Relaxed structures from a DFT study of interstitial Ag in NbO2 (I41/a)

They can include metastable forms and reference structures, such as a clean host or a free molecule. Learned potentials proposed many of the starting structures, and made any amorphous part.

A periodic cell (AgNb32O64, charge +1), relaxed in r2SCAN with forces of up to 0.17 eV/Å left:
97
Lattice="-6.8629 -6.8629 -2.9952 -6.8629 6.8629 -2.9952 0 0 -11.981" pbc="T T T"
O -12.01 0.135 -16.487
O -10.643 -1.676 -15.023
O -10.115 1.719 -14.944
O -7.03 1.727 -14.933
O -6.719 5.042 -14.886
Nb -8.738 -1.641 -14.81
Nb -8.415 -5.25 -13.574
Nb -5.162 -1.614 -13.642
Nb -8.582 1.933 -13.649
Nb -5.147 4.98 -13.639
O -8.434 -3.197 -13.515
O -8.525 -0.097 -13.473
O -12.002 0.297 -13.526
O -5.079 0.349 -13.465
O -5.085 3.026 -13.476
O -5.162 -3.588 -13.394
O -8.58 3.834 -13.429
Nb -12.034 -1.639 -13.33
Nb -5.279 -5.201 -12.172
Nb -1.839 -1.73 -12.18
Nb -8.446 -1.64 -12.201
O -3.768 -1.752 -11.954
O -10.449 -1.738 -12
O -9.943 1.705 -12.048
O -6.521 5.17 -12.034
O -7.212 -5.15 -11.869
O -6.476 -1.579 -11.899
O -7.217 1.7 -11.907
Nb -5.278 1.686 -11.903
O -3.15 1.761 -11.908
Nb -11.882 1.604 -11.815
Nb -8.453 5.221 -11.828
O -5.112 3.269 -10.715
O -8.571 -3.03 -10.65
O -1.678 -0.307 -10.578
O -8.705 3.667 -10.558
O -5.077 -3.863 -10.485
O -8.787 -0.351 -10.478
O -4.963 0.283 -10.464
Nb -5.118 -1.982 -10.368
O -11.924 0.107 -10.374
Nb -8.574 -4.964 -10.25
Nb -8.712 1.682 -10.343
Ag -6.881 -0.089 -9.382
O -3.597 -1.701 -9.101
Nb -4.9 1.907 -9.121
O -7.001 -5.153 -9.015
O -3.009 1.876 -9.048
O -7.079 2.078 -9.018
O -6.67 -2.176 -8.9
Nb -8.821 -2.057 -8.934
O -10.692 -1.883 -8.931
O -10.149 1.734 -8.852
O -6.736 5.134 -8.941
Nb -5.159 5.001 -7.705
Nb -8.597 -5.118 -7.649
Nb -5.078 -1.631 -7.621
O -8.59 -0.373 -7.58
O -5.127 0.371 -7.626
Nb -8.604 1.949 -7.605
O -4.997 -3.663 -7.513
O -1.801 -0.096 -7.525
O -12.051 0.308 -7.511
O -8.665 3.843 -7.502
O -5.136 3.061 -7.415
Nb -12.091 -1.603 -7.33
O -8.647 -3.156 -7.21
Nb -5.306 -5.17 -6.152
Nb -1.862 -1.629 -6.178
O -6.502 -1.712 -6.061
O -7.27 1.586 -6.07
O -6.528 5.164 -6.073
O -7.242 -5.131 -5.97
O -10.515 -1.716 -6.034
O -3.81 -1.701 -5.966
Nb -8.438 -1.549 -6.026
O -9.97 1.681 -6.022
O -3.323 1.682 -6.025
Nb -8.44 5.27 -5.897
Nb -11.933 1.721 -5.83
Nb -5.296 1.672 -5.848
O -8.577 3.649 -4.7
O -5.279 3.22 -4.569
O -5.166 -3.784 -4.543
O -8.579 -2.998 -4.502
O -8.62 -0.281 -4.505
O -1.754 -0.248 -4.527
O -5.21 0.144 -4.549
Nb -8.624 -4.942 -4.358
Nb -5.157 -1.88 -4.317
Nb -8.585 1.728 -4.333
O -7.04 -5.105 -3.184
Nb -5.026 1.683 -3.194
O -3.627 -1.672 -3.034
O -6.697 -1.647 -3.049
O -3.1 1.713 -2.958
O -1.721 -0.138 -1.491

A periodic cell (AgNb32O64, charge +3), relaxed in r2SCAN with forces of up to 0.15 eV/Å left:
97
Lattice="-6.8629 -6.8629 -2.9952 -6.8629 6.8629 -2.9952 0 0 -11.981" pbc="T T T"
O -12.023 0.14 -16.42
O -10.6 -1.691 -15.215
O -6.983 1.82 -15.015
O -10.088 1.721 -14.894
Nb -8.662 -1.699 -14.784
Nb -8.495 1.859 -13.676
Nb -5.228 4.994 -13.69
O -5.161 -3.617 -13.535
Nb -11.561 -1.499 -13.506
O -5.137 0.332 -13.499
O -8.523 -3.32 -13.444
Nb -5.436 -1.598 -13.429
O -8.46 -0.11 -13.432
O -11.883 0.357 -13.428
O -5.168 3.062 -13.4
O -8.533 3.82 -13.404
Nb -5.232 -5.149 -12.157
Nb -8.719 -1.721 -12.192
O -9.915 1.759 -12.156
Nb -1.93 -1.765 -12.094
O -3.883 -1.774 -12.046
O -3.158 1.612 -12.044
O -7.174 -5.226 -11.943
O -6.61 -1.69 -11.912
O -7.224 1.67 -11.911
O -6.424 5.194 -11.932
O -10.67 -1.735 -11.761
Nb -5.194 1.668 -11.838
Nb -11.865 1.762 -11.765
Nb -8.445 5.177 -11.835
Nb -1.605 1.578 -10.681
O -8.601 -3.08 -10.56
O -5.153 -3.788 -10.527
O -1.72 -0.389 -10.478
O -12.059 0.129 -10.516
O -5.1 0.136 -10.549
Nb -8.957 1.486 -10.456
O -4.677 3.221 -10.493
O -8.752 -0.383 -10.448
Ag -6.814 3.397 -10.358
O -8.979 3.685 -10.418
Nb -8.517 -4.992 -10.338
Nb -5.174 -1.878 -10.292
Nb -4.91 1.636 -9.092
Nb -12.009 1.687 -9.146
O -7.003 -5.118 -8.996
O -10.666 -1.815 -9.03
O -6.716 -1.739 -9.029
O -3.633 -1.679 -9.018
O -7.272 1.576 -9.028
O -3.035 1.62 -9.022
O -6.494 5.252 -8.988
Nb -8.7 -1.801 -8.82
O -10.011 1.706 -8.734
Nb -5.161 -1.615 -7.648
O -11.965 0.29 -7.556
O -5.298 3.043 -7.601
O -8.6 -0.231 -7.527
O -1.787 -0.162 -7.546
O -5.208 0.342 -7.46
Nb -8.44 1.856 -7.486
O -8.556 3.811 -7.544
Nb -12.069 -1.607 -7.363
O -5.157 -3.55 -7.335
O -8.58 -3.271 -7.347
Nb -5.334 5.025 -7.306
Nb -8.564 -1.694 -6.12
Nb -1.674 -1.617 -6.118
O -3.245 1.735 -6.115
O -7.156 -5.2 -6.029
O -6.563 -1.678 -5.959
O -3.723 -1.595 -5.965
O -9.901 1.641 -6.032
O -7.189 1.69 -5.97
O -10.536 -1.761 -5.949
O -6.708 5.103 -5.924
Nb -11.853 1.658 -5.833
Nb -5.175 1.677 -5.822
Nb -1.697 1.614 -4.662
Nb -5.129 -1.863 -4.645
O -5.128 3.242 -4.591
O -8.667 3.598 -4.601
O -8.523 -3.068 -4.47
O -8.553 -0.34 -4.497
Nb -8.497 -4.999 -4.407
O -5.125 -3.77 -4.433
O -1.751 -0.331 -4.438
O -5.167 0.195 -4.415
Nb -8.577 1.596 -4.318
O -6.973 -5.278 -3.139
Nb -4.962 1.748 -3.135
O -6.545 -1.711 -3.046
O -3.879 -1.709 -2.999
O -3.037 1.717 -2.958
O -6.756 5.089 -3.029
Nb -1.926 -1.706 -2.833
O -1.761 -0.243 -1.492

A periodic cell (AgNb32O64, charge -1), relaxed in r2SCAN with forces of up to 0.16 eV/Å left:
97
Lattice="-6.8629 -6.8629 -2.9952 -6.8629 6.8629 -2.9952 0 0 -11.981" pbc="T T T"
O -12 0.144 -16.477
O -10.628 -1.698 -15.03
O -10.118 1.706 -14.93
O -7.025 1.677 -14.943
O -6.707 5.061 -14.859
Nb -8.719 -1.647 -14.808
Nb -8.569 1.89 -13.656
Nb -5.147 -1.689 -13.649
Nb -5.132 4.987 -13.65
O -8.394 -3.193 -13.493
O -11.988 0.266 -13.476
O -5.098 0.303 -13.487
O -5.121 3.028 -13.514
O -8.508 -0.122 -13.426
O -8.569 3.797 -13.429
O -5.182 -3.619 -13.311
Nb -8.444 -1.663 -12.152
Nb -1.818 -1.744 -12.171
Nb -5.292 -5.235 -12.102
O -10.422 -1.727 -11.995
O -3.761 -1.73 -11.953
Nb -5.261 1.627 -11.99
O -9.93 1.707 -12.037
O -6.503 5.143 -12.034
O -7.22 -5.17 -11.894
O -6.471 -1.562 -11.895
O -7.213 1.694 -11.9
O -3.184 1.759 -11.941
Nb -11.866 1.644 -11.809
Nb -8.439 5.207 -11.835
O -5.086 3.196 -10.778
O -8.573 -3.044 -10.563
Nb -1.633 1.615 -10.611
O -5.108 -3.849 -10.475
O -1.681 -0.321 -10.548
O -11.931 0.109 -10.456
O -4.977 0.399 -10.481
O -8.732 3.69 -10.51
Nb -5.11 -1.938 -10.359
O -8.759 -0.368 -10.43
Nb -8.585 -4.979 -10.272
Nb -8.665 1.691 -10.348
Nb -5.153 5.149 -10.336
Ag -6.824 -0.04 -9.271
O -3.585 -1.693 -9.098
O -3.026 1.904 -9.057
O -7.014 -5.159 -9.023
O -7.036 2.13 -9.041
Nb -4.945 2.061 -9.045
O -6.74 5.195 -8.962
O -6.697 -2.152 -8.905
O -10.722 -1.852 -8.944
O -10.153 1.705 -8.869
Nb -8.817 -1.893 -8.842
Nb -5.089 -1.617 -7.652
Nb -5.157 4.984 -7.729
O -1.817 -0.095 -7.589
O -5.05 0.412 -7.565
Nb -8.608 1.9 -7.635
O -5.015 -3.644 -7.472
O -8.614 -0.269 -7.54
O -8.632 3.845 -7.518
Nb -12.105 -1.597 -7.376
O -12.041 0.321 -7.445
O -8.708 -3.288 -7.266
O -5.121 3.054 -7.323
Nb -5.272 -5.193 -6.17
Nb -1.858 -1.615 -6.163
O -10.533 -1.732 -6.054
Nb -8.441 -1.701 -6.104
O -6.498 -1.706 -6.059
O -7.252 1.627 -6.056
O -6.514 5.16 -6.088
O -7.221 -5.153 -5.968
O -3.806 -1.686 -5.975
O -9.973 1.73 -6.031
O -3.286 1.715 -5.991
Nb -8.437 5.177 -5.853
Nb -11.909 1.734 -5.803
Nb -5.308 1.652 -5.806
Nb -1.711 1.631 -4.651
O -8.575 3.583 -4.622
O -5.166 -3.813 -4.549
O -8.585 -3.034 -4.482
O -8.646 -0.333 -4.55
O -1.77 -0.311 -4.458
O -5.183 0.106 -4.54
O -5.268 3.205 -4.5
Nb -8.576 -4.994 -4.344
Nb -5.149 -1.913 -4.331
Nb -8.585 1.617 -4.33
Nb -4.994 1.651 -3.195
O -7.012 -5.096 -3.124
O -6.687 -1.663 -3.048
O -3.618 -1.727 -3.038
O -3.09 1.668 -2.941
O -1.731 -0.17 -1.502

A periodic cell (AgNb32O64, charge -1, atomic moments summing to 1.8 μB), relaxed in r2SCAN with forces of up to 0.13 eV/Å left:
97
Lattice="-6.8629 -6.8629 -2.9952 -6.8629 6.8629 -2.9952 0 0 -11.981" pbc="T T T"
O -12.025 0.17 -16.431
O -10.645 -1.647 -15.14
O -6.978 1.75 -14.978
O -10.087 1.731 -14.923
Nb -8.712 -1.703 -14.77
Nb -8.511 1.847 -13.673
Nb -5.197 5.005 -13.66
Nb -5.164 -1.571 -13.627
O -5.133 -3.597 -13.454
O -5.139 0.368 -13.453
O -8.526 -3.302 -13.442
Nb -11.721 -1.479 -13.433
O -8.505 -0.133 -13.422
O -11.881 0.404 -13.416
O -5.158 3.061 -13.424
O -8.54 3.802 -13.423
Nb -8.559 -1.727 -12.158
O -9.925 1.73 -12.155
Nb -5.246 -5.135 -12.141
Nb -1.899 -1.747 -12.122
O -6.557 -1.701 -12.002
O -3.181 1.639 -12.009
O -7.176 -5.179 -11.94
O -3.818 -1.728 -11.946
O -7.266 1.697 -11.913
O -6.441 5.18 -11.913
Nb -5.22 1.712 -11.815
Nb -11.854 1.8 -11.752
Nb -8.504 5.146 -11.821
O -10.532 -1.717 -11.737
Nb -1.627 1.57 -10.66
O -5.136 0.156 -10.554
O -5.135 -3.778 -10.508
O -8.584 -3.102 -10.527
O -1.668 -0.381 -10.456
O -12.03 0.174 -10.498
Nb -8.908 1.498 -10.452
O -4.696 3.268 -10.468
O -8.733 -0.384 -10.411
O -9.018 3.605 -10.419
Nb -8.533 -5.024 -10.317
Nb -5.218 -1.853 -10.334
Ag -6.853 3.419 -10.212
O -6.777 -1.726 -9.074
Nb -4.935 1.641 -9.114
O -6.997 -5.118 -8.999
O -10.706 -1.795 -8.992
O -3.666 -1.657 -9.006
O -7.228 1.524 -9.021
O -3.031 1.633 -9.023
O -6.545 5.331 -9.032
Nb -8.754 -1.804 -8.798
O -10.051 1.693 -8.724
Nb -5.235 -1.582 -7.674
O -1.72 -0.15 -7.583
O -5.298 3.038 -7.6
O -8.483 3.811 -7.595
O -8.629 -0.224 -7.507
O -11.999 0.331 -7.509
O -5.21 0.366 -7.457
Nb -8.475 1.839 -7.52
Nb -5.247 5.041 -7.532
O -5.193 -3.525 -7.354
O -8.608 -3.298 -7.357
Nb -12.033 -1.573 -7.305
Nb -5.16 -5.138 -6.147
Nb -8.472 -1.719 -6.129
Nb -1.912 -1.614 -6.12
O -3.258 1.75 -6.075
O -7.167 -5.18 -6.015
O -3.836 -1.575 -6.004
O -9.896 1.72 -6.006
O -7.207 1.703 -5.98
O -6.533 5.117 -5.978
O -10.495 -1.74 -5.929
O -6.543 -1.66 -5.942
Nb -11.85 1.701 -5.81
Nb -5.203 1.718 -5.819
Nb -8.524 5.144 -5.803
Nb -1.685 1.586 -4.657
O -5.148 -3.777 -4.483
O -8.566 -3.072 -4.464
O -8.59 -0.349 -4.505
O -5.182 0.21 -4.492
O -5.177 3.261 -4.536
O -8.563 3.586 -4.535
Nb -8.508 -5.005 -4.37
Nb -5.18 -1.851 -4.35
O -1.71 -0.342 -4.429
Nb -8.558 1.563 -4.313
O -6.968 -5.165 -3.093
O -3.616 -1.753 -3.088
Nb -4.956 1.743 -3.147
O -6.699 -1.698 -3.012
O -6.732 5.125 -2.976
O -3.041 1.687 -2.948
O -1.674 -0.205 -1.496

A periodic cell (AgNb32O64, atomic moments summing to 0.9 μB), relaxed in r2SCAN with forces of up to 0.17 eV/Å left:
97
Lattice="-6.8629 -6.8629 -2.9952 -6.8629 6.8629 -2.9952 0 0 -11.981" pbc="T T T"
O -12.004 0.146 -16.482
O -10.64 -1.672 -15.034
O -10.117 1.723 -14.946
O -7.035 1.71 -14.938
O -6.717 5.059 -14.887
Nb -8.738 -1.638 -14.808
Nb -8.583 1.932 -13.652
Nb -8.44 -5.249 -13.576
Nb -5.158 -1.615 -13.648
Nb -5.149 4.989 -13.646
O -8.429 -3.193 -13.514
O -8.527 -0.094 -13.471
O -11.989 0.3 -13.526
O -5.08 0.345 -13.46
O -5.105 3.035 -13.491
O -5.164 -3.584 -13.383
O -8.575 3.832 -13.433
Nb -12.03 -1.64 -13.334
Nb -5.286 -5.192 -12.158
Nb -1.835 -1.731 -12.188
Nb -8.44 -1.636 -12.197
O -10.446 -1.738 -12.006
O -3.762 -1.748 -11.957
O -9.939 1.701 -12.042
O -6.519 5.169 -12.034
O -7.219 -5.159 -11.873
O -6.478 -1.58 -11.902
O -7.218 1.702 -11.913
Nb -5.271 1.693 -11.906
O -3.161 1.766 -11.918
Nb -11.882 1.615 -11.82
Nb -8.454 5.222 -11.826
O -8.575 -3.034 -10.654
O -5.078 3.276 -10.73
O -1.683 -0.309 -10.581
O -5.09 -3.857 -10.485
O -8.778 -0.372 -10.467
O -4.988 0.293 -10.469
O -8.715 3.673 -10.541
Nb -5.114 -1.954 -10.362
O -11.916 0.106 -10.39
Nb -8.58 -4.965 -10.251
Nb -8.685 1.68 -10.346
Ag -6.895 -0.077 -9.291
O -3.588 -1.689 -9.104
Nb -4.92 1.915 -9.12
O -7.004 -5.168 -9.016
O -3.012 1.876 -9.047
O -7.048 2.103 -9.035
O -6.684 -2.181 -8.898
Nb -8.812 -2.056 -8.936
O -10.699 -1.888 -8.928
O -10.151 1.722 -8.871
O -6.731 5.152 -8.947
Nb -5.153 4.996 -7.711
Nb -8.596 -5.127 -7.648
Nb -5.084 -1.636 -7.635
O -8.619 -0.374 -7.564
O -5.092 0.382 -7.603
Nb -8.608 1.925 -7.625
O -4.995 -3.667 -7.499
O -1.807 -0.094 -7.526
O -12.051 0.315 -7.495
O -8.649 3.838 -7.513
O -5.134 3.061 -7.407
Nb -12.088 -1.602 -7.345
O -8.665 -3.171 -7.206
Nb -5.298 -5.178 -6.157
Nb -1.864 -1.628 -6.175
O -6.503 -1.698 -6.07
O -7.268 1.586 -6.075
O -6.52 5.169 -6.08
O -7.238 -5.128 -5.968
O -10.522 -1.71 -6.037
O -3.809 -1.696 -5.969
Nb -8.44 -1.577 -6.024
O -9.974 1.695 -6.031
O -3.321 1.692 -6.012
Nb -8.436 5.252 -5.902
Nb -11.929 1.728 -5.825
Nb -5.3 1.67 -5.846
O -8.57 3.637 -4.698
O -5.21 0.137 -4.554
O -5.295 3.215 -4.55
O -5.166 -3.786 -4.548
O -8.583 -3.005 -4.493
O -8.624 -0.287 -4.509
O -1.758 -0.254 -4.518
Nb -8.613 -4.958 -4.353
Nb -5.156 -1.883 -4.323
Nb -8.588 1.714 -4.337
O -7.033 -5.097 -3.172
Nb -5.023 1.675 -3.194
O -6.697 -1.65 -3.051
O -3.623 -1.685 -3.039
O -3.103 1.708 -2.952
O -1.725 -0.143 -1.504

A periodic cell (AgNb32O64, charge +2, atomic moments summing to 0.9 μB), relaxed in r2SCAN with forces of up to 0.14 eV/Å left:
97
Lattice="-6.8629 -6.8629 -2.9952 -6.8629 6.8629 -2.9952 0 0 -11.981" pbc="T T T"
O -12.007 0.127 -16.477
O -10.646 -1.716 -15.021
O -10.118 1.737 -14.952
O -7.03 1.733 -14.923
O -6.714 5.035 -14.903
Nb -8.737 -1.643 -14.807
Nb -5.144 5.008 -13.654
Nb -5.163 -1.64 -13.647
Nb -8.587 1.931 -13.65
Nb -8.357 -5.254 -13.521
O -8.425 -3.206 -13.538
O -8.533 -0.1 -13.466
O -11.99 0.284 -13.549
O -5.082 0.358 -13.46
O -5.073 3.034 -13.459
O -5.177 -3.579 -13.392
Nb -12.027 -1.645 -13.355
O -8.587 3.837 -13.432
Nb -5.271 -5.2 -12.181
Nb -1.836 -1.732 -12.178
Nb -8.443 -1.645 -12.197
O -9.943 1.696 -12.051
O -10.45 -1.782 -12.006
O -3.775 -1.724 -11.956
Nb -5.275 1.667 -11.972
O -6.516 5.134 -12.025
O -6.47 -1.567 -11.898
O -7.199 1.706 -11.911
O -3.112 1.763 -11.904
O -7.205 -5.152 -11.825
Nb -11.872 1.572 -11.83
Nb -8.459 5.221 -11.831
O -8.554 -3.039 -10.648
O -1.647 -0.301 -10.598
O -5.095 3.178 -10.639
O -8.701 3.656 -10.582
O -5.082 -3.867 -10.458
O -8.787 -0.346 -10.505
O -4.985 0.401 -10.469
Nb -5.113 -1.99 -10.381
O -11.935 0.128 -10.327
Nb -8.709 1.674 -10.333
Nb -8.571 -4.976 -10.223
Ag -6.883 -0.108 -9.371
O -3.596 -1.662 -9.125
O -6.992 -5.177 -8.985
O -10.687 -1.873 -8.952
Nb -4.87 1.934 -9.012
O -2.985 1.858 -9.033
O -7.08 2.05 -9.006
O -6.731 5.119 -8.969
O -6.667 -2.179 -8.907
Nb -8.82 -2.091 -8.935
O -10.157 1.731 -8.852
Nb -5.158 5.063 -7.712
Nb -8.607 -5.114 -7.644
Nb -5.079 -1.645 -7.629
O -8.604 -0.393 -7.577
O -5.102 0.374 -7.625
Nb -8.616 1.939 -7.601
O -4.988 -3.676 -7.549
O -1.788 -0.109 -7.505
O -12.061 0.327 -7.514
O -8.66 3.834 -7.505
Nb -12.084 -1.59 -7.351
O -5.168 3.095 -7.401
O -8.648 -3.144 -7.201
Nb -1.868 -1.653 -6.178
Nb -5.31 -5.147 -6.141
O -10.516 -1.719 -6.052
O -6.499 -1.704 -6.077
O -7.275 1.579 -6.074
O -6.532 5.172 -6.081
O -7.245 -5.128 -5.976
O -3.818 -1.724 -5.972
Nb -8.442 -1.532 -6.008
O -9.987 1.686 -6.011
O -3.34 1.7 -6.03
Nb -8.443 5.275 -5.908
Nb -11.962 1.72 -5.838
Nb -5.304 1.678 -5.838
O -8.581 3.658 -4.717
O -5.275 3.227 -4.564
O -5.18 -3.78 -4.541
O -8.572 -2.994 -4.505
O -8.628 -0.272 -4.497
O -1.769 -0.255 -4.54
O -5.204 0.154 -4.542
Nb -8.653 -4.945 -4.373
Nb -5.161 -1.868 -4.327
Nb -8.586 1.743 -4.341
O -7.072 -5.106 -3.208
Nb -5.042 1.699 -3.199
O -6.697 -1.628 -3.053
O -3.635 -1.668 -3.042
O -3.107 1.715 -2.954
O -1.726 -0.143 -1.494

A periodic cell (AgNb32O64, charge +3), relaxed in r2SCAN with forces of up to 0.20 eV/Å left:
97
Lattice="-6.8629 -6.8629 -2.9952 -6.8629 6.8629 -2.9952 0 0 -11.981" pbc="T T T"
O -12.029 0.086 -16.434
Nb -8.681 -1.422 -14.976
O -10.163 1.662 -14.979
O -10.604 -1.726 -14.908
O -6.996 1.641 -14.876
O -6.677 5.034 -14.863
Nb -8.612 1.532 -13.672
Nb -8.324 -5.052 -13.556
Nb -5.101 -1.635 -13.566
O -8.574 3.601 -13.552
Nb -5.121 4.979 -13.579
O -5.119 -3.602 -13.497
O -8.488 -3.101 -13.471
O -5.008 0.353 -13.441
O -11.944 0.484 -13.429
O -5.064 2.99 -13.41
Nb -11.963 -1.383 -13.349
O -8.591 -0.419 -13.252
Nb -8.453 5.054 -12.252
Nb -5.279 -5.159 -12.229
Nb -1.852 -1.73 -12.094
O -10.48 -1.728 -12.019
O -6.515 -1.679 -11.98
O -7.185 1.714 -11.968
O -9.984 1.766 -12
O -3.773 -1.678 -11.883
Nb -5.269 1.664 -11.917
O -3.067 1.703 -11.941
O -6.479 4.993 -11.86
O -7.216 -5.168 -11.847
Nb -8.451 -1.837 -11.746
O -5.171 -3.751 -10.694
Nb -11.992 -1.523 -10.599
O -8.631 -0.295 -10.52
O -1.556 -0.265 -10.52
O -5.082 0.302 -10.467
O -11.945 0.419 -10.49
O -4.978 2.944 -10.465
O -8.707 3.793 -10.53
O -8.618 -3.275 -10.419
Nb -5.153 -1.816 -10.27
Nb -8.65 1.727 -10.34
Ag -6.819 3.588 -9.353
Nb -5.035 -4.747 -8.981
O -10.708 -1.717 -8.994
O -6.764 -1.706 -9.043
O -3.548 -1.703 -8.964
O -7.088 1.436 -8.977
O -10.143 1.635 -9.011
O -2.958 1.621 -9.043
O -6.989 -5.11 -8.941
Nb -8.75 -1.744 -8.918
O -6.698 5.666 -8.933
Nb -4.835 1.576 -8.838
Nb -5.171 -1.837 -7.691
O -1.701 -0.42 -7.717
O -8.679 -3.294 -7.559
Nb -8.635 1.836 -7.61
O -5.113 3.084 -7.598
O -8.665 -0.245 -7.473
O -12.021 0.202 -7.475
O -5.158 0.223 -7.485
O -8.605 3.826 -7.535
Nb -1.697 1.515 -7.254
O -5.113 -3.774 -7.242
Nb -8.433 -1.791 -6.247
O -7.232 -5.167 -6.077
O -7.262 1.698 -6.056
O -3.347 1.665 -6.081
O -6.527 -1.791 -5.97
O -3.837 -1.634 -5.985
Nb -1.966 -1.357 -5.993
O -10.002 1.688 -5.992
O -6.501 5.108 -6.044
O -10.475 -1.85 -5.933
Nb -5.313 1.675 -5.888
Nb -5.316 -5.24 -5.825
Nb -11.973 1.657 -5.843
Nb -8.441 5.082 -5.757
O -8.603 -0.425 -4.709
Nb -1.756 1.529 -4.698
O -5.196 3.192 -4.589
O -5.128 -3.771 -4.512
O -5.184 0.166 -4.548
O -8.556 3.555 -4.451
Nb -8.678 -4.981 -4.443
O -8.554 -3.037 -4.441
Nb -5.167 -1.806 -4.293
O -1.839 -0.401 -4.261
Nb -8.588 1.53 -4.315
Nb -5.161 5.111 -4.269
O -7.086 -5.128 -3.264
Nb -5.076 1.689 -3.172
O -3.612 -1.789 -3.029
O -3.099 1.734 -2.993
O -6.673 -1.661 -2.917
O -1.657 -0.215 -1.502

A periodic cell (AgNb32O64, charge +3), relaxed in r2SCAN with forces of up to 0.21 eV/Å left:
97
Lattice="-6.8629 -6.8629 -2.9952 -6.8629 6.8629 -2.9952 0 0 -11.981" pbc="T T T"
O -12.113 0.148 -16.568
O -10.667 -1.683 -15.056
O -10.27 1.724 -15.012
O -7.103 1.861 -14.992
Nb -8.723 4.916 -14.93
Nb -8.72 -1.678 -14.813
Nb -8.697 1.886 -13.74
Nb -5.155 4.989 -13.709
Nb -5.218 -1.53 -13.626
O -5.275 -3.595 -13.522
O -8.56 -3.261 -13.521
O -8.62 -0.107 -13.509
O -12.015 0.342 -13.49
O -5.205 0.411 -13.488
Nb -11.977 -1.686 -13.392
O -5.122 3.029 -13.272
O -8.613 3.805 -13.276
Nb -5.367 -5.175 -12.276
Nb -8.431 -1.667 -12.216
O -7.259 1.735 -12.205
O -3.82 -1.806 -12.068
Nb -11.866 1.635 -12.051
O -6.489 5.184 -12.02
O -6.493 -1.721 -11.944
O -10.473 -1.566 -11.905
O -9.91 1.699 -11.864
O -7.28 -5.192 -11.815
O -3.263 1.688 -11.84
Nb -5.334 1.652 -11.732
Nb -8.416 5.185 -11.731
O -8.556 -3.062 -10.687
O -5.16 -3.862 -10.493
O -8.334 -0.368 -10.464
O -1.712 -0.383 -10.544
O -5.125 0.071 -10.472
O -12.114 0.371 -10.474
Nb -8.222 1.596 -10.502
O -5.154 3.249 -10.474
Nb -5.09 -1.872 -10.362
Nb -1.688 1.56 -10.435
O -8.376 3.614 -10.413
Nb -8.664 -4.99 -10.257
Ag -10.262 -0.054 -9.222
O -3.566 -1.792 -9.057
Nb -5.197 1.644 -9.11
O -10.573 -2.135 -8.988
O -6.592 -1.905 -8.959
O -3.163 1.717 -8.969
O -6.655 5.268 -8.952
O -7.03 -5.11 -8.931
Nb -8.552 -2.169 -8.928
O -9.869 2.004 -8.925
O -7.221 1.62 -8.727
Nb -8.637 -5.022 -7.67
Nb -5.046 -1.859 -7.592
O -5.131 0.125 -7.58
Nb -5.172 5.091 -7.647
O -8.514 -0.435 -7.489
O -12.067 0.258 -7.521
O -5.252 3.126 -7.531
O -5.128 -3.862 -7.433
O -1.762 -0.137 -7.429
Nb -8.689 2.019 -7.375
O -8.52 3.894 -7.408
O -8.484 -3.101 -7.193
Nb -5.285 1.592 -6.228
Nb -1.833 -1.681 -6.136
O -10.432 -1.681 -6.036
O -6.463 -1.709 -6.027
O -10.085 1.669 -6.039
O -7.259 1.65 -5.96
O -6.523 5.225 -6.013
O -7.314 -5.177 -5.915
O -3.779 -1.744 -5.916
Nb -8.451 -1.449 -5.888
O -3.374 1.658 -5.901
Nb -5.458 -5.069 -5.794
O -8.663 3.866 -4.754
O -5.279 3.027 -4.737
O -5.198 -3.645 -4.501
O -8.639 -3.072 -4.489
O -1.751 -0.238 -4.521
O -5.23 0.416 -4.492
Nb -5.169 -1.534 -4.36
O -8.601 -0.183 -4.426
Nb -8.687 1.917 -4.365
Nb -5.146 4.971 -4.315
O -7.237 -5.148 -3.195
O -6.722 -1.667 -3.13
O -6.775 5.005 -3.107
O -3.668 -1.617 -3.015
O -3.165 1.743 -2.985
Nb -5.134 2.031 -3.018
Nb -5.29 -5.148 -2.922
Nb -1.588 -1.38 -2.943
O -1.801 -0.254 -1.4
Nb -1.966 1.877 -1.328
